Computed values

Within r2SCAN+U, yttrium iron oxide (Y2Fe2O7) (Fd-3m, No. 227) is found to have a cell volume per atom of 11 Å³ per atom.
In the lab, AlTi4N3 (P63/mmc) shows a volume of 11.33 Å³/atom (diffraction). Within r2SCAN, 413 MAX phase AlTi4N3 is found to have a cell volume per atom of 11 Å³ per atom.
Within r2SCAN, a disordered solid solution of (WxTa1−x)2B (x = 0.25) (I4/mcm, No. 140) (remark: The cell didn't keep the structure that is given, since the atoms of one kind of site moved 0.22 Å together, so its values are those of a distorted form) is found to have a cell volume per atom of 13 Å³ per atom.
Within r2SCAN, a random alloy of CuAl0.125Ga0.875Se2 (I-42d) is found to have a cell volume per atom of 22 Å³ per atom.